Calculated properties

## ordered Cs0.5Na0.5CdAs (space group P-3m1)
HSE06 results
calculated smallest direct gap: 0.637 eV

## ScInS2 (space group P6_3/mmc), under biaxial strain of -3% in the (0001) plane
r2SCAN+rVV10 results
calculated smallest direct gap: 1.800 eV

## Cs2HgBr3Cl (space group Cm)
PBEsol results
remark: doubtful: it relaxed to a cell whose proportions differ from the given one's by over 8%
calculated smallest direct gap: 2.354 eV

## Ba2Nb2O7 (space group C2/m), ε_[010] = -3%, uniaxial
GW (G₀W₀@PBEsol) results
calculated smallest direct gap: 5.731 eV

## Lu2O2Te (space group P-3m1), +1% biaxial strain in the (10-10) plane
DD-RSH-CAM+SOC results
calculated smallest direct gap: 1.028 eV

## Ba2In2O5 (space group P4/mmm)
r²SCAN results
calculated smallest direct gap: 1.375 eV
experiment: Ba2In2O5 (Ima2): optical gap = 2.94 eV (at an unstated temperature, by diffuse reflectance spectroscopy, on a polycrystal)

## Na2LiO3 (space group Cm)
HSE06 results
calculated smallest direct gap: 3.610 eV

## zinc-blende BP (space group F-43m), [110], [001] shear strain component = +3%
mBEEF results
calculated smallest direct gap: 3.372 eV
experiment: BP (F-43m): smallest direct gap = 4.25 eV (film, photo- and electroreflectance)

## SrTaNO2 (space group P4mm)
LDA results
calculated smallest direct gap: 0.638 eV
experiment: SrTaNO2 (I4/mcm): band gap = 2.1 eV

## Zn2GeO4 (space group I-42m)
HSE06 results
calculated smallest direct gap: 3.982 eV
experiment: Zn2GeO4 (R-3): band gap = 4.4 eV (powder, diffuse reflectance)

## ordered K0.5Na0.5CuSe (space group P-3m1), (0001) in-plane biaxial strain of -3%, no out-of-plane cell relaxation
LDA results
calculated smallest direct gap: 0.649 eV

## BeCd2S3 (space group I-4m2)
PBEsol results
calculated smallest direct gap: 1.609 eV